In the lab, HfS2 (P-3m1) shows a = 3.635, c = 5.856 Å and a density of 6.03 g/cm³ (hexagonal, theoretical density). PBE+D3(BJ) gives CdI2-type hafnium disulfide a lattice parameter a of 3.605 angstrom, a cell length c of 5.746 angstrom, a density of 6.229 g/cc, an average nearest-neighbor distance of 2.541 angstrom, a shortest Hf–neighbor distance in the first coordination shell of 2.541 angstrom and a distance from hafnium to the furthest atom in its first coordination sphere of 2.541 angstrom.
In the lab, BN (hexagonal (h-BN), P63/mmc) shows a smallest direct gap of 6.45 eV (film, doped, 300 K, photocurrent excitation spectroscopy). HSE06@PBE predicts that h-boron nitride (P63/mmc, #194) (+3.6% shear, axes [1-100] and [11-20]) has a theoretical lowest direct bandgap of 4.843 eV.
GGA-PBE predicts that GaN4NbSr2 (P4mm, #99) (remark: doubtful) has a CBM effective mass of 0.34 m_e.
PET-OMat-S (machine-learned potential) gives Mg3ZnO4 (P-43m) (-1% biaxial strain in the (001) plane) an average volume per atom of 12.2 Å3/atom.